First-principles data

Measurements on RbTiPO5 (Pna21) at ambient pressure find a volume of 13.91 Å³/atom (293 K, diffraction). According to DFT (r2SCAN), RbTiPO5 (Pna21) (at 10 GPa) has a volume of 12.7 A^3/atom.
Measurements on CdSnO3 (R-3) find a = 5.453, c = 14.96 Å (ilmenite, 298 K). Measurements on CdSnO3 (perovskite type, Pnma) find a density of 7.615 g/cm³ (X-ray cell volume). At the hybrid DFT (HSE06) level, ilmenite CdSnO3 (R-3) shows an a-axis length of 5.474 Å, a lattice constant c of 15.11 Å, a mass density of 7.090 g/cc and a mean nearest-neighbour distance of 2.086 Å.
According to HSEsol, BaAl2Hf2O8 (P-3) has an electron band mass of 0.50 m0.
According to DFT (r2SCAN), Li4MnVAs3O12 (P1) has a K_0 of 78 GPa.
At the DFT (r2SCAN) level, La3Al15Ge5O37 (Cc, monoclinic) (remark: doubtful: the cell isn't fully relaxed) shows a computed band gap of 2.80 eV.
According to DFT (PBEsol), CrPt3As2 (Ibam, orthorhombic) (remark: not the ground state) has a volume of 15.5 A^3/atom.
According to optPBE-vdW, LiNiGa6 (P4/mmm, tetragonal) has a heat of formation of -0.18 eV per atom.
According to N12, HfZrAg (I4mm, tetragonal) has a volume of 20.5 A^3/atom.
According to hybrid DFT (HSE06), Na2LiAg3C6 (R32, rhombohedral) (remark: doubtful: two programs disagree under PBEsol) has a computed band gap of 3.23 eV.
According to M08-HX, ScInTe3 (Cmc21) has a computed band gap of 3.56 eV.
At the PET-OMat-S (machine-learned potential) level, Au2InGaTe4 (I-42m) shows a volume of 32.9 A^3/atom.
At the DFT (LDA) level, Ti2GaC (R3m, rhombohedral) (ε_[1-100] = -2%, uniaxial) shows a density of states within about 0.2 eV of the Fermi energy of 0.342 states/eV per atom and a Fermi velocity averaged over the Fermi surface of 4.185 10⁵ m/s.